* Ga2TeSe (P-3m1), sheet, 3 layers: PBE0@PBE theoretical electronic band gap 2.01 eV [expt.: GaTe0.5Se0.5 (alloy, monoclinic, C2/m): band gap 1.8 eV (nanostructure, photoluminescence)]